Simulation summary

In2Sn2BiSb in P-4m2 by DFT-LDA => DOS near EF (about ±0.4 eV) 0.467 states/eV per atom
ordered Mg0.25Cd0.25Zn0.5S in No. 121 by CAM-B3LYP => bulk modulus B0 69 GPa
Sc2InN3 in Immm, +1.6% biaxial strain in the (010) plane by PET-MAD-S 1.6 (machine-learned potential) => E(ε) − E(0) 6.699 meV/atom, average in-plane stress (σxx + σyy)/2 (tensile > 0) 5.451 GPa
ordered Cs0.5Rb2.5AuC4N4 in No. 1 by r2SCAN meta-GGA (remark: doubtful: two programs disagree under PBEsol) => conduction-band effective mass 2.33 mₑ
B2NP in No. 31 by MS2 (remark: doubtful: it includes the strain energy of another functional's geometry) => formation energy from the elements -0.39 eV atom⁻¹
Zr2CAs in No. 160 by PET-MAD-S 1.6 (machine-learned potential) => isotropic shear modulus μ (Hill approximation) 99.42 GPa, E_VRH 244.1 GPa, C11 256.4 GPa, C12 68.43 GPa, C13 103.4 GPa, C33 290.3 GPa
SnSi7 in Amm2, on the lattice of GeSi7 by DFT-LDA => DOS near EF (about ±0.2 eV) 0.040 states/eV per atom
Ca2PbBr6 in C2/m, +1.2% biaxial strain in the (001) plane by r2SCAN+D3(BJ) => unit-cell edge length a 17.82 angstrom, cell length b 4.340 angstrom, c lattice constant 7.964 angstrom, ρ 4.162 g cm⁻³, average nearest-neighbor distance 2.919 angstrom, minimum first-shell distance around Br 2.902 angstrom
Mo2SnPb3 in No. 42 by HSE06 hybrid DFT => DOS near EF (about ±0.4 eV) 0.331 states/eV per atom, isotropic shear modulus μ (Hill approximation) 80.87 GPa, E_VRH 197.1 GPa, maximum phonon frequency at Γ (simulation cell) 207.9 cm^-1, ΔE_mix vs. I4/mcm MoSn2 and I4/mcm MoPb2 9.618 meV/atom, VRH Poisson's ratio 0.219
YRu2RhB2 in No. 65 by BLYP => mean atomic volume 13.8 Å^3/atom
MnLi5 in No. 65 by DFT (PBEsol) (remark: not the ground state) => mean atomic volume 17.8 Å^3/atom
Ti2HfZn3 in No. 123 by DFT (PBEsol) => isotropic shear modulus μ (Hill approximation) 51.48 GPa, E_VRH 136.0 GPa, C11 150.7 GPa, C12 113.5 GPa, C13 114.6 GPa, C33 152.1 GPa
Pb3Hg3Se5Te in No. 156 by SG4 (remark: without LO-TO splitting) => maximum zone-center phonon frequency (no LO-TO splitting) 169 cm^-1
Ga2AlP3 in No. 119, +0.75% biaxial strain in the (001) plane by DFT (PBEsol) => E(ε) − E(0) 0.879 meV/atom, average in-plane stress (σxx + σyy)/2 (tensile > 0) 0.997 GPa
ZnAl2SnO6 in R3 by MACE-MPA-0 (machine-learned potential) => bulk modulus B0 183 GPa
Mn2CoGe in No. 216 by DFT-LDA => net magnetization 0.75 μB/atom; vs measured: saturation moment per atom = 0.7475 μB (polycrystal, 5 K, SQUID)